[r2SCAN] BiHgO3 (R3): modulus of elasticity in shear = 16 GPa, modulus of elasticity = 46 GPa
[r2SCAN] Ta4BS5 (C2/m): modulus of elasticity in shear = 66 GPa, modulus of elasticity = 159 GPa
[r2SCAN+rVV10] Pd2SbPo (P-6m2): modulus of elasticity in shear = 27 GPa, modulus of elasticity = 75 GPa
[r2SCAN] Zr3Ag4Zn2 (I4/mmm): modulus of elasticity in shear = 30 GPa, modulus of elasticity = 81 GPa
[r2SCAN+U] SrFeSbO5 (P-1): modulus of elasticity in shear = 48 GPa, modulus of elasticity = 126 GPa
[PBEsol] BaRhBi2 (Cmcm): modulus of elasticity in shear = 22 GPa, modulus of elasticity = 59 GPa
[r2SCAN] MoIr2 (Immm): modulus of elasticity in shear = 189 GPa, modulus of elasticity = 481 GPa
[r2SCAN] Ba12PtAu6 (R-3): modulus of elasticity in shear = 7 GPa, modulus of elasticity = 20 GPa
[r2SCAN] Ni2AlSi3 (P-4m2): modulus of elasticity in shear = 87 GPa, modulus of elasticity = 223 GPa
[r2SCAN] TiTa5C6 (C2/m): modulus of elasticity in shear = 230 GPa, modulus of elasticity = 560 GPa; vs experiment: TiTa5C6 (alloy, Fm-3m): Young's modulus = 544 GPa
[r2SCAN+rVV10] Ga2GeTe (I-42d): modulus of elasticity in shear = 34 GPa, modulus of elasticity = 84 GPa
[r2SCAN+D4] AlTe (R3m): modulus of elasticity in shear = 15 GPa, modulus of elasticity = 37 GPa
[r2SCAN+rVV10] Tl2TeI6 (P21/c): modulus of elasticity in shear = 6 GPa, modulus of elasticity = 15 GPa
[r2SCAN+rVV10] Er2TeSe (R3m): modulus of elasticity in shear = 47 GPa, modulus of elasticity = 118 GPa
[r2SCAN] Ca2ZrO4 (Pbam): modulus of elasticity in shear = 74 GPa, modulus of elasticity = 187 GPa
[r2SCAN+rVV10] CdAl4As4Se (R3m): modulus of elasticity in shear = 36 GPa, modulus of elasticity = 93 GPa
[r2SCAN] AgCuHgSiS4 (Pc): modulus of elasticity in shear = 22 GPa, modulus of elasticity = 60 GPa
[r2SCAN] Sc4ZnAl3 (R-3m): modulus of elasticity in shear = 48 GPa, modulus of elasticity = 121 GPa
[r2SCAN] FeCoB (Fmmm): modulus of elasticity in shear = 148 GPa, modulus of elasticity = 375 GPa
[r2SCAN+rVV10] NaZn4As3 (R-3m): modulus of elasticity in shear = 31 GPa, modulus of elasticity = 77 GPa
[r2SCAN] Ba2UN3 (Cmme): modulus of elasticity in shear = 33 GPa, modulus of elasticity = 84 GPa
[r2SCAN+rVV10] Cs2P2S6 (Immm): modulus of elasticity in shear = 7 GPa, modulus of elasticity = 17 GPa
[r2SCAN] TiWB2 (Amm2): modulus of elasticity in shear = 240 GPa, modulus of elasticity = 565 GPa
[r2SCAN] Sc4BiS2 (Cmcm): modulus of elasticity in shear = 45 GPa, modulus of elasticity = 115 GPa
[r2SCAN+rVV10] ordered BeTe0.5Se0.5 (I-42d): modulus of elasticity in shear = 49 GPa, modulus of elasticity = 120 GPa
[r2SCAN] PrFe4B4 (P42/n): modulus of elasticity in shear = 110 GPa, modulus of elasticity = 268 GPa
[r2SCAN] Mn5Ge (Cmmm): modulus of elasticity in shear = 50 GPa, modulus of elasticity = 123 GPa
[r2SCAN] Pd6Ag3Te (P21/m): modulus of elasticity in shear = 37 GPa, modulus of elasticity = 101 GPa
[r2SCAN+rVV10] LaZnPO (P4/nmm): modulus of elasticity in shear = 48 GPa, modulus of elasticity = 120 GPa
[r2SCAN] Zr2AsSe (R3m): modulus of elasticity in shear = 53 GPa, modulus of elasticity = 139 GPa
[r2SCAN+rVV10] Zr3SnO8 (P-43m): modulus of elasticity in shear = 48 GPa, modulus of elasticity = 136 GPa
[PBEsol] AlTi2V2N3 (P63/mmc): modulus of elasticity in shear = 151 GPa, modulus of elasticity = 372 GPa